Calculated properties

Experiment gives BaNd2CoO5 (Immm) an ordered moment of 3.08 μB (for Co, 1.5 K, neutron powder diffraction). According to r2SCAN, BaNd2CoO5 (space group Immm) (remark: 4f moments left out) has a maximum local magnetic moment of 2.41 μB, a magnetisation μ<sub>0M</sub> of 0.00 T and an energy of the lowest non-ferromagnetic order relative to the ferromagnetic state of -83 meV per magnetic atom.

According to r2SCAN, GaMn<sub>3</sub>Cr<sub>2</sub> (space group No. 164) has a maximum local magnetic moment of 3.71 μB, a magnetisation μ<sub>0M</sub> of 0.63 T and a magnitude of the spin polarisation of the Fermi-level density of states of 20 %.

At the r2SCAN level, InNi<sub>31</sub> (space group No. 139) shows a maximum local magnetic moment of 0.84 μB, a magnetisation μ<sub>0M</sub> of 0.75 T, a magnitude of the spin polarisation of the Fermi-level density of states of 76 % and an energy of the lowest non-ferromagnetic order relative to the ferromagnetic state of 29 meV per magnetic atom.

At the r2SCAN+rVV10 level, CoZn<sub>7</sub>Cd<sub>16</sub>Mg<sub>8</sub>Se<sub>32</sub> (space group No. 82) (remark: the magnetic order is undecided) shows a maximum local magnetic moment of 2.40 μB, a magnetisation μ<sub>0M</sub> of 0.02 T and an energy of the lowest non-ferromagnetic order relative to the ferromagnetic state of 0.0 meV per magnetic atom.